Calculated properties

formula; symmetry; case; method; remark; result; measured
ZrW2TiSi4; Pmm2, no. 25; -; SevenNet-0 (machine-learned potential); -; frequency of the lowest Γ-point optical mode (negative values denote imaginary frequencies) 49.25 cm^-1; -
MgCl2; Pnnm, no. 58; -; GGA-PBEsol; -; "density 2.469 g cm⁻³; mean NN distance 2.478 Å; unit-cell parameter a 5.758 Å; b-axis length 6.026 Å; c-axis length 3.690 Å; average distance from the Mg site to its 6 nearest neighbors 2.499 Å"; MgCl2 (rhombohedral, R-3m): density 2.32 g/cm³
AlB3N4; R3m, no. 160; at 1.5 GPa; GFN1-xTB (tight binding); doubtful; direction-averaged hole mass mh (harmonic mean) 2.244 m₀; -
BaCo2CO; Fmmm; -; GGA-PBE; -; "density of states within about 0.2 eV of the Fermi energy 0.470 states/eV per atom; spin polarisation of the electronic states near the Fermi level -2.04 %; highest spin magnetic moment among all atomic sites 0.075 Bohr magnetons"; -
ordered In0.75Al0.25P; P-43m, no. 215; -2.4% biaxial strain in the (001) plane; SevenNet-0 (machine-learned potential); -; "energy relative to the unstrained structure 8.585 meV atom⁻¹; direction-averaged in-plane stress σip (positive for tension) -2.329 GPa"; -
Bi5SbSe4Te5; P3m1, no. 156; -; PBE+D3(BJ); -; formation energy from the elements -0.28 eV/atom; -
InF3; Pm-3m, no. 221; -; GGA-PBE; -; volume per atom 18.3 A^3/atom; InF3 (R-3c): volume 15.19 Å³/atom (diffraction)
KBiO2; R-3m, no. 166; -; r²SCAN; without LO-TO splitting; top zone-centre optical mode 404 cm^-1; -
rock-salt NaF; Fm-3m; -2% uniaxial strain along [110]; GGA-PBE; without LO-TO splitting; top zone-centre optical mode 241 cm^-1; unstrained NaF (Fm-3m): highest zone-centre phonon 250.5 cm⁻¹
ZnMn2O4; Imma, no. 74; -0.5% biaxial strain in the (001) plane; DFT-LDA; -; net magnetic moment μ 0.29 μB per atom; -
LaHg2; P6/mmm; -; PET-OMat-S (machine-learned potential); -; frequency of the lowest Γ-point optical mode (negative values denote imaginary frequencies) 33.74 cm^-1; -
ordered SnS1.5Se0.5; P3m1, no. 156; -; PBE+D3(BJ); -; "unit-cell parameter a 3.709 Å; c-axis length 23.50 Å; density 4.896 g cm⁻³; mean NN distance 2.612 Å"; -
Sr2BiTaO6; I4/m, no. 87; -; DFT-LDA; -; "density 7.735 g cm⁻³; mean NN distance 2.119 Å; unit-cell parameter a 5.784 Å; c-axis length 8.487 Å; average distance from the Sr site to its 4 nearest neighbors 2.555 Å"; -
α-SnO; P4/nmm, no. 129; -; DFT-LDA; -; formation energy from the elements -1.51 eV/atom; formation enthalpy -285.8 kJ/mol (298 K, Barin thermochemical tables)
TaZrW2; P2/m, no. 10; -; r2SCAN+SOC; doubtful: it includes the strain energy of another functional's geometry; formation energy from the elements 0.15 eV/atom; -
K4Li2AsP; Amm2, no. 38; -1.5% biaxial strain in the (001) plane; HSE06@PBE; -; theoretical bandgap energy 1.44 eV; -
ordered Sc0.5In0.5N; P4/mmm, no. 123; +0.5% uniaxial strain along [110]; GGA-PBEsol; -; "energy relative to the unstrained structure 0.218 meV atom⁻¹; σ (uniaxial, tension positive) 1.307 GPa"; -
TiOSe; F-43m, no. 216; -; rSCAN; -; theoretical bandgap energy 0.28 eV; -
Si5C3Ge2; I-4m2; at 4.5 GPa; GGA-PBE; -; volume per atom 13.7 A^3/atom; -
Na2SnCSbO7; P2_1/m, no. 11; -; MACE-MPA-0 (machine-learned potential); -; formation energy from the elements -1.67 eV/atom; -
Al7GaN4P4; Pm, no. 6; at 4 GPa; GGA-PBEsol; -; volume per atom 14.5 A^3/atom; -
CaGaGeH; P3m1, no. 156; +2% biaxial strain in the (0001) plane; revPBE; -; electron band mass 0.21 m₀; -
ZrSiO4; F-43m; -; SCAN; -; electron band mass 0.66 m₀; -
TiSi; Cmmm; +1% biaxial strain in the (010) plane, other dimensions held; MACE-MPA-0 (machine-learned potential); without LO-TO splitting; top zone-centre optical mode 351 cm^-1; -